- LiLaPbP2 (Pmmm), -0.75% uniaxial strain along [100]: PET-MAD-S 1.6 (machine-learned potential) ΔE vs. the undeformed cell 0.335 meV atom⁻¹, stress along the uniaxial loading direction (positive for tension) -0.678 GPa
- ordered W₀.₇₅Mo₀.₂₅S₂ (Imm2), biaxially strained by -1% in the (010) plane: PBE+D3(BJ) longest Mo bond length in the first coordination shell 2.399 Å, out-of-plane strain ε⊥ for the (010) orientation 0.341 %
- AlCo₂Ti (P4/mmm), -2.4% uniaxial strain parallel to [001]: LDA min. optical phonon freq. at Γ (imag. as negative) 204.6 1/cm
- ordered Ge₀.₅Si₂.₅N₄ (Pm): PBEsol calculated direct band gap 4.148 eV
- CMo₂ (P3̄1m): PBE volumetric mass density 8.987 g cm⁻³, average nearest-neighbour interatomic distance 2.110 Å, cell parameter a 5.229 Å, cell parameter along the c axis 4.774 Å, average nearest-neighbor distance at the 3-coordinate Mo site 2.113 Å [expt.: CMo2 (phase not stated): density = 9.167 g/cm³ (X-ray density)]
- W4SSe7 (P3m1), +1.6% biaxial strain in the (0001) plane: GFN1-xTB (tight binding) average electron effective mass 0.63 m_0
- O₄TiV (Cmmm), biaxially strained by -0.8% in the (100) plane: PBE+U (remark: doubtful: the run may have ended in a false, metastable or unconverged electronic or spin state) electronic DOS in a window of about ±0.2 eV centered on the Fermi energy 0.366 states/eV per atom, spin polarization near EF 100 %, largest local spin magnetic moment μ_spin 1.022 μ_B
- ordered PbSi₁.₅Ge₀.₅C₂ (P3m1): rev-vdW-DF2 mean atomic volume 15.1 Å³/atom
- AsBiGa₂ (P4̄m2), at p = 0.5 GPa: r2SCAN electronic DOS in a window of about ±0.2 eV centered on the Fermi energy 0.372 states/eV per atom, average vF 10.44 10⁵ m/s
- InGa3N4 (Pm), +2% uniaxial strain along [010]: GFN1-xTB (tight binding) ΔE vs. the undeformed cell 2.159 meV atom⁻¹, stress along the uniaxial loading direction (positive for tension) 2.457 GPa
- MoPtSe₄ (P3m1): rev-vdW-DF2 E_form -0.34 eV per atom
- SSeSn (P2/m): r²SCAN+D3(BJ)-ATM calculated direct band gap 1.325 eV
- B₂In₂Ir₅Mn (P4/mbm): PBE magnetization M 0.00 μ_B/atom
- GeLi₂S₄Sr (I4̄2m): PBE+D3 mean atomic volume 21.0 Å³/atom [expt.: volume = 20.73 Å³/atom (293 K, diffraction)]
- beta-Cu2P2O7 (C2/m): PBE largest local spin magnetic moment μ_spin 0.612 μ_B
- Zr2PbSi3 (C2/m): PBE volumetric mass density 6.916 g cm⁻³, average nearest-neighbour interatomic distance 2.618 Å, cell parameter a 15.22 Å, cell length b 3.849 Å, cell parameter along the c axis 7.773 Å, β (conventional cell) 90.88 degrees